First-principles data

Within PET-OMat-S (machine-learned potential), the (001) facet of RuNi2Si6 (#71) (11.7 Å film) is found to have a specific surface energy of 1.4 J/m².
The (110) surface of rock-salt BaTe (Fm-3m) (10.0 Å film) was studied in HSE06, where its calculated smallest valence-to-conduction band gap at the same k-point equals 2.545 eV.
Vac(P)× (site 1 of 3) in ordered AlP0.75As0.25 (#160) (32-atom cell) was studied in PBE (remark: doubtful: the moment doesn't fit the electron count, so bands are partly filled on this k-mesh), where its total spin moment m_s of the cell equals 0.556 μB and its maximum atom-resolved spin moment equals 0.033 μB.
Within SevenNet-l3i5 (machine-learned potential), Cd3HgTe2S2 (#8) is found to have an average volume per atom of 31 Å3/atom.
Sc substituting for Zr in ZrSiC2 (P63mc) (under +1% of biaxial strain in the (0001) plane (on the ordered crystal's own axes), 12.5% Sc) was studied in B3LYP, where its calculated widest band gap in the vicinity of the Fermi level equals 1.464 eV, its calculated occupied-unoccupied gap equals 0.393 eV and its maximum atom-resolved spin moment equals 0.098 μB.
Within PBEsol, the (100) facet of In3PAs2 (#5) (18.9 Å film) is found to have an E_vac − E_VBM of 4.9 eV.
The (11-20) facet of ferroelectric LiNbO3 (#161) (5.1 Å film) was studied in r²SCAN, where its calculated bandgap energy equals 4.0 eV. In experiments on bulk LiNbO3 (R3c), the band gap is 4.0 eV (approximate).
The (010) facet of ordered Sn0.5Ge0.5 (#11) (6.6 Å film, hydrogen-capped) was studied in r²SCAN, where its electron affinity χ equals 3.7 eV.
Sn(As) (4-fold site) in YCuAs2 (#129) (1 in 16) was studied in PET-MAD-S 1.6 (machine-learned potential), where its substitution energy equals 1.8 eV.
Within PBE, Pb(Li) (6-fold site) in α-Li3N (1 in 24) is found to have a calculated widest band gap in the vicinity of the Fermi level of 0.638 eV and a calculated occupied-unoccupied gap of 0.000 eV. Experimentally, undoped Li3N (hexagonal alpha-Li3N, P6/mmm) has a band gap of 2.18 eV (single crystal, optical measurement).
The (110) surface of MgTe (Fm-3m) (16.7 Å film) was studied in r²SCAN, where its mean nearest-neighbour distance equals 2.858 angstrom, its extent of the slab's atomic coordinates along the surface normal equals 15.02 angstrom and its closest atom–atom distance equals 2.772 angstrom.
NiTe (#166) was studied in PBE+D3(BJ), where its a-axis lattice constant equals 3.799 angstrom, its c-axis length equals 19.47 angstrom, its volumetric mass density equals 7.627 g/cm3, its mean nearest-neighbour distance equals 2.476 angstrom and its average spacing between adjacent layers equals 6.491 angstrom. Experimentally, NiTe (NiAs type, P63/mmc) has a density of 8.5 g/cm³ (X-ray density, X-ray powder diffraction).